Q: What does GGA-PBE give for ordered Hg$_{0.5}$Zn$_{0.5}$S$_{0.875}$Se$_{0.125}$ (space group #156) (-1.5% [0001] uniaxial strain)?
A: The ΔE vs. the undeformed cell is 1.445 meV atom⁻¹ and the stress along the uniaxial loading direction (positive for tension) is -1.286 GPa.

Q: What does GGA-PBE give for Al$_3$As$_2$Sb (space group #119) (+1% biaxial strain parallel to (001)) (remark: doubtful)?
A: The total (electronic + ionic) dielectric constant is 12.7.

Task: estimate the GGA-PBE result for Pb$_3$Sr$_4$ (space group #220) (remark: without LO-TO splitting).
Answer: ω$_{max}$(Γ) 106 cm-1

Q: What does PET-MAD-S 1.6+D3(BJ) (machine-learned potential) give for Sn$_3$N$_4$ (space group #220)?
A: The cell volume per atom is 14.8 A^3/atom.

Q: What does GGA-PBEsol give for ordered Mg$_{0.25}$Zn$_{0.75}$O (space group #156) (-2.4% biaxial strain parallel to (0001))?
A: The lattice parameter along the a axis is 3.173 Å, the c-axis lattice parameter is 10.62 Å, the mass density is 5.102 g/cc, the average nearest-neighbor distance ⟨d$_{NN}$⟩ is 1.957 Å, the minimum first-shell distance around Mg is 1.941 Å and the longest Mg bond length in the first coordination shell is 1.970 Å.

Q: What does PET-MAD-S 1.6 (machine-learned potential) give for anti-CdCl2-type Cs$_2$O (+1.2% biaxial strain parallel to (0001)) (remark: doubtful: it relaxed to a cell whose proportions differ from the given one's by over 8%)?
A: The cell volume per atom is 33.0 A^3/atom.
When unstrained Cs2O (R-3m) is measured, the volume is 33.10 Å³/atom (diffraction).

Q: What does PBE+D3 give for LiSiH$_3$O$_3$ (space group #33) (remark: doubtful: it includes the strain energy of another functional's geometry)?
A: The ΔE$_f$ is -1.39 eV per atom.

Q: What does GGA-PBEsol give for NaMn7O7F (space group P3m1) (+1.6% uniaxial strain along [0001]) (remark: not the ground state)?
A: The net magnetic moment μ is 2.19 μ_B/atom.

Task: estimate the MACE-MPA-0 (machine-learned potential) result for MgGeN$_2$ (space group #156) (-1% biaxial strain parallel to (0001)).
Answer: ΔE vs. the undeformed cell 2.186 meV atom⁻¹ and half-trace of the in-plane stress tensor (compression negative) -2.848 GPa

Task: estimate the PBE+D3(BJ) result for ordered W$_{0.5}$Mo$_{0.5}$S$_{1.5}$Te$_{0.5}$ (space group #156) (-1.5% biaxial strain parallel to (0001)).
Answer: out-of-plane strain ε$_⊥$ for the (0001) orientation 0.525 %

Q: What does mBJ give for InScSi$_2$O$_7$ (space group #5)?
A: The harmonic mean of the directional hole effective masses is 2.748 m_e.

Q: What does revPBE+D3(BJ) give for GeC$_3$ (space group #187)?
A: The cell volume per atom is 12.3 A^3/atom.